Simulation summary

We ran HSEsol on GaF₃ (gallium(III) fluoride) in R-3c, #167 and found that its lattice constant a is 4.991 Å and its lattice constant c is 12.984 Å. Measurements on it find a = 5, c = 12.97 Å (VF3 type). When Nb₅Ge₃ in I4/mcm, #140 is calculated with LAK, the lattice constant a is 10.310 Å and the lattice constant c is 5.197 Å. In experiments on it, a = 10.165, c = 5.135 Å (tetragonal, X-ray diffraction). When FePb₄Sb₆S₁₄ in P2₁/c, #14 is calculated with r2SCANh (remark: in its own antiferromagnetic order), the magnetic moment is 0.00 μB/atom. When sylvanite AuAgTe₄ is calculated with PBE, Reuss's bound, as under hydrostatic pressure, the bulk modulus is 26 GPa. Measurements on AuAgTe4 (P2/c) find a bulk modulus of 41.1 GPa (low-pressure monoclinic P2/c, single crystal, 300 K, high-pressure XRD). We ran DFT (PBE) on bcc vanadium metal and found that its spin moment of V is 0.00 μB. When CuHgSe₂O₆ in P2₁/c, #14 is calculated with HSE06 hybrid DFT, the theoretical band gap is 3.86 eV. When calcite-type FeBO3 in R-3c is calculated with r2SCAN meta-GGA (remark: in its own antiferromagnetic order), the magnetic moment is 0.00 μB/atom. When wurtzite cadmium(II) selenide in P6₃mc, #186 is calculated with HSEsol (remark: of the electrons alone, at long wavelengths), the refractive index is 2.48 and the birefringence is 0.0206. Experiment gives CdSe (P63mc) a refractive index of 2.64 and a size of the birefringence of 0.0195 (single crystal, at 2600 nm). When garnet-type Al₂Co₃Si₃O₁₂ is calculated with B3LYP, the theoretical least direct gap is 4.80 eV. We ran B3LYP on BiPbO₂Cl in Cmcm, #63 and found that its formation energy is -1.33 eV/atom. We ran DFT (PBEsol) on langasite-type calcium tantalum gallium silicate and found that its isotropic shear modulus is 33.8 GPa, its isotropic Young's modulus is 91.8 GPa, its isotropic Poisson's ratio is 0.358, its elastic constant C11 is 150 GPa, its elastic constant C12 is 76.2 GPa and its elastic constant C13 is 78.3 GPa. When it is measured, the C11 is 156.3 GPa (impedance and pulse-echo), the C12 is 75.2 GPa (impedance and pulse-echo) and the C13 is 70.6 GPa (4.2 K, ultrasonic pulse-echo). We ran DFT-LDA on Na₂SiO₃ (disodium metasilicate) in Cmc2₁, #36 and found that its formation energy is -2.62 eV/atom. As measured, it has a formation enthalpy of -1554.9 kJ/mol (298 K). We ran BLYP on B2 AlPd and found that its formation energy is -0.83 eV/atom. Experimentally, AlPd (phase not stated) has a formation enthalpy of -180 kJ/mol. When YGG (YGG) is calculated with DFT (PBE), the longitudinal speed of sound is 6.81 km/s, the transverse speed of sound is 3.78 km/s and the Debye temperature is 547 K. Measurements on Y3Ga5O12 (Ia-3d) find a Debye temperature of 585 K (garnet, from elastic constants). When KSb5S8 in Pc is calculated with optB88-vdW, the lattice constant a is 8.334 Å, the lattice constant b is 19.557 Å, the lattice constant c is 12.146 Å and the cell angle β is 131.78 degrees. When AlB2-type titanium diboride in P6/mmm, #191 is calculated with vdW-DF-cx, the elastic constant C33 is 458 GPa, the elastic constant C44 is 267 GPa and the elastic constant C66 is 293 GPa. When TiB2 (P6/mmm) is measured, the C33 is 439.3 GPa (single crystal), the C44 is 260 GPa (single crystal, dynamic resonance) and the C66 is 302.7 GPa (resonant ultrasound spectroscopy).